Calculated properties

Crystal & Space group & Case & Method & Volume [Å³/atom] & lab value \\
\hline
Nb & Im$\bar{3}$m & - & revPBE & 18 & volume 18.07 Å³/atom (diffraction) \\
Pb$_2$BiTaO$_6$ & I4/m & - & SevenNet-l3i5 (machine-learned potential) & 15 & - \\
ZrGeO4 & P-4m2 & - & MACE-MPA-0 (machine-learned potential) & 11 & ZrGeO4 (I41/a): volume 10.41 Å³/atom (diffraction) \\
Si$_7$Ge$_3$Sn$_4$ & R3m & P = 1.5 GPa & PET-OMAD-S (machine-learned potential) & 24 & - \\
Mg2CuTi & P4/mmm & at 16 GPa & PET-OMat-S (machine-learned potential) & 15 & - \\
GdNbO$_4$ & I4$_1$/amd & - & GGA-PBEsol & 15 & - \\
AlN & P$\bar{6}$m2 & - & LDA & 11 & AlN (P63mc): volume 10.43 Å³/atom (diffraction) \\
Zn$_2$SiO$_4$-II & - & uniaxially strained by +2.4% along [001] & MACE-MPA-0 (machine-learned potential) & 12 & unstrained Zn2SiO4 (R-3): volume 12.42 Å³/atom (diffraction) \\
ordered SnS$_{1.5}$Se$_{0.5}$ & P2$_1$/m & - & PBE+D3(BJ) & 23 & - \\
TaWMo2Si8 & I-4m2 & - & PET-OMAD-S (machine-learned potential) & 14 & - \\
HfZr$_2$O$_6$ & Immm & P = 8 GPa & GGA-PBEsol & 10 & - \\
Ni$_3$GeSi$_2$ & Pm & uniaxially strained by +2% along [001] & r²SCAN & 12 & - \\
monoclinic ZrO2 & P21/c & - & rigid-ion Morse (force field) & 12 & volume 11.74 Å³/atom (diffraction) \\
RbAu$_3$PI & P3m1 & - & PET-OMat-S (machine-learned potential) & 35 & - \\
wurtzite CuCl & P6$_3$mc & uniaxially strained by -2% along [11$\bar{2}$0] & GGA-PBE & 20 & unstrained CuCl (P63mc): volume 21.25 Å³/atom (diffraction) \\
zinc blende GaAs & F$\bar{4}$3m & biaxially strained by +2% in the (001) plane & SevenNet-0 (machine-learned potential) & 24 & unstrained GaAs (F-43m): volume 22.59 Å³/atom (diffraction) \\
SnS & P4/nmm & - & LDA & 23 & SnS (Pnma): volume 24.19 Å³/atom (diffraction) \\
ordered Ge$_{0.9}$Si$_{0.1}$ & R3m & biaxially strained by +3% in the (10$\bar{1}$0) plane & GGA-PBE & 25 & - \\
TaC & P63/mmc & started as wurtzite & GGA-PBEsol & 13 & TaC (Fm-3m): volume 11.04 Å³/atom (diffraction) \\
zinc blende AlP & F$\bar{4}$3m & - & LDA & 20 & - \\
GaAlSb2 & P3m1 & - & GGA-PBEsol & 29 & - \\
PdInSi & I4mm & - & PW91 & 19 & - \\
TaWO$_4$ & P$\bar{4}$2$_1$m & uniaxially strained by +1.5% along [100] & PET-OMat-S (machine-learned potential) & 13 & - \\
Sc3RuC4 & Immm & -3% biaxial strain in the (001) plane & PET-MAD-S 1.6 (machine-learned potential) & 11 & unstrained Sc3RuC4 (Immm): volume 11.51 Å³/atom (293 K, diffraction) \\
β-GaS & P63/mmc & started as P63/mmc & LDA & 21 & volume 21.57 Å³/atom (diffraction) \\
PbZrO$_3$ & Pm$\bar{3}$m & P = 5 GPa & r²SCAN & 14 & PbZrO3 (Pbam) at ambient pressure: volume 14.25 Å³/atom (300 K, diffraction) \\
Ge$_2$Sb$_2$Se$_2$Te$_3$ & Cm & biaxially strained by +4.5% in the (001) plane & LDA & 31 & - \\
VNbCN & R3m & biaxially strained by -0.8% in the (0001) plane & GGA-PBE & 10 & - \\
Cu$_3$AsP$_2$Cl$_2$ & Fmm2 & P = 3 GPa & GGA-PBE & 20 & - \\
BaAl$_2$TiO$_6$ & R32 & - & rigid-ion Morse (force field) & 11 & - \\
LiTaO3 & R-3 & R3 order with 57% unlike pairs & MACE-MPA-0 (machine-learned potential) & 15 & LiTaO3 (R3c): volume 10.57 Å³/atom (293 K, diffraction) \\
PdSi & P213 & - & GGA-PBE & 15 & PdSi (Pnma): volume 14.65 Å³/atom (diffraction) \\